Computed values

When stannite CuZn2InSe4 is calculated with r2SCAN, the formation energy per atom is -0.7 eV per atom.
When Sn2S3 in P-3m1 is calculated with rev-vdW-DF2, the formation energy per atom is -0.4 eV per atom. In the lab, Sn2S3 (Pnma) shows a formation enthalpy of -63 kcal/mol, or -0.546 eV/atom (298 K).
When HfZr3N4 in P-6m2 is calculated with r2SCAN, the formation energy per atom is -1.9 eV per atom.
When Hf6PtC4 in C2/m, #12 is calculated with HSE06, the formation energy per atom is -0.9 eV per atom.
We ran HSE06 on SmScSe3 in Pnma, #62 and found that its formation energy per atom is -2.1 eV per atom.
When FeAl6Ge2 in P-62m, #189 is calculated with r2SCAN, the formation energy per atom is 0.0 eV per atom.
We ran r2SCAN on MgZnTeS in P3m1, #156 and found that its formation energy per atom is -1.1 eV per atom.
We ran PBEsol on tetragonal PbTiO3 and found that its formation energy per atom is -2.4 eV per atom. When PbTiO3 (P4mm) is measured, the formation enthalpy is -1191 kJ/mol, or -2.468 eV/atom (single crystal, 298 K, Knudsen effusion mass spectrometry with DSC heat capacities).